In the lab, YCu (Pm-3m) shows a formation enthalpy of -39 kJ/mol. Calculations on B2 YCu with RPBE yield a ΔEf of -0.3 eV atom⁻¹.